DFT results

We ran DFT-r2SCAN on α-cristobalite-like CO2 and found that its cell volume per atom is 7.5 Å³ per atom. In the lab, CO2 (Pa-3) shows a volume of 14.82 Å³/atom (150 K, diffraction).